Simulation summary

| Formula | Symmetry | Case | Theory | Result | measured |
|---|---|---|---|---|---|
| NbBr2Cl2 | Cm | - | HSE06 | calculated minimum direct band gap 1.93 eV | - |
| BeNaF3 | P21/c | - | HSE06 | calculated minimum direct band gap 9.66 eV | - |
| BaTiS3 | P21 | - | HSE06 | calculated minimum direct band gap 0.72 eV | BaTiS3 (hexagonal, P63cm): band gap 0.3 eV (approximate value) |
| SnHgK2Te4 | I-42m | - | HSE06 | calculated minimum direct band gap 1.46 eV | - |
| Be6Fe2O9 | Cm | - | r2SCAN+U | calculated minimum direct band gap 2.70 eV | - |
| CsOsF6 | F-43m | - | r2SCAN | calculated minimum direct band gap 4.70 eV | - |
| AgBSeS | I212121 | - | r2SCANh | calculated minimum direct band gap 2.85 eV; D_calc 5.46 g/cm3; energy relative to competing phases 64 meV/atom | - |
| LiCs3Si5 | P4mm | - | HSE06 | calculated minimum direct band gap 1.45 eV | - |
| SnMgAsP | I212121 | - | HSE06 | calculated minimum direct band gap 1.66 eV | - |
| K2C2O5 | C2 | - | HSE06 | calculated minimum direct band gap 6.87 eV | - |
| M'-type TaGdO4 | - | - | HSE06 | calculated minimum direct band gap 6.08 eV | - |
| Cs2PdI5 | P4/mmm | - | HSE06 | calculated minimum direct band gap 0.66 eV | - |
| KF | F-43m | - | r2SCANh | calculated minimum direct band gap 6.92 eV; D_calc 1.90 g/cm3; energy relative to competing phases 132 meV/atom | KF (rock salt, Fm-3m): band gap 10.8 eV (mostly low-temperature values), density 2.52 g/cm³ (measured specific gravity) |
| CuAu-type GaInAs2 | - | - | HSE06 | calculated minimum direct band gap 0.71 eV | Ga0.5In0.5As (alloy, F-43m): band gap 0.81 eV |
| CuSrSF | P4/nmm | - | HSE06 | calculated minimum direct band gap 2.96 eV | band gap 3.1 eV |
| MnBrCl | Pmn21 | - | HSE06 | calculated minimum direct band gap 4.35 eV; D_calc 3.79 g/cm3 | - |
| Bi3CaO4Br3 | I4mm | - | HSE06 | calculated minimum direct band gap 1.89 eV | - |
| SrLi4As2 | R-3m | - | HSE06 | calculated minimum direct band gap 2.12 eV; D_calc 3.30 g/cm3; energy relative to competing phases -13 meV/atom | - |
| ThOF2 | Pm | - | HSE06 | calculated minimum direct band gap 7.16 eV | - |
| MnScO4 | I41/amd | - | r2SCAN+U | calculated minimum direct band gap 1.69 eV | - |
| ZnCd2I6 | Pm | no spin | r2SCAN+rVV10 | calculated minimum direct band gap 1.53 eV | - |
| Cu(OH)F | Pc | - | r2SCAN | calculated minimum direct band gap 1.41 eV | - |
| BaAl2O4 | R3 | - | r2SCAN | calculated minimum direct band gap 4.68 eV | BaAl2O4 (P63): optical gap 6.5 eV (roughly, at 10 K, by ultraviolet excitation spectroscopy, on a powder) |
| GaNiF6 | R-3 | - | r2SCAN+U | calculated minimum direct band gap 1.80 eV | - |
| RbCrO2 | R-3m | - | HSE06 | calculated minimum direct band gap 4.31 eV | - |
| TaNaSe2 | P63/mmc | - | HSE06 | calculated minimum direct band gap 1.65 eV | - |
| LiBO2 | P21 | - | r2SCANh | calculated minimum direct band gap 6.94 eV; D_calc 2.22 g/cm3; energy relative to competing phases 26 meV/atom | LiBO2 (P21/c): optical gap 7.56 eV (vacuum-UV transmission cutoff), density 2.18 g/cm³ |
| Mn2Na7Cl8F3 | Pmm2 | - | r2SCAN+U | calculated minimum direct band gap 3.91 eV | - |
| Mn2AgF5 | Imm2 | - | r2SCAN+U | calculated minimum direct band gap 2.25 eV | - |
| rutile-type SiO2 | - | - | HSE06 | calculated minimum direct band gap 7.66 eV | optical gap 8.75 eV (single crystal, 290 K, optical absorption threshold) |
| Cs2BeHBr3 | Pnma | - | HSE06+D3 | calculated minimum direct band gap 6.31 eV; D_calc 3.97 g/cm3 | - |
| Sr2NI | R-3m | - | HSE06 | calculated minimum direct band gap 2.91 eV; D_calc 4.87 g/cm3 | - |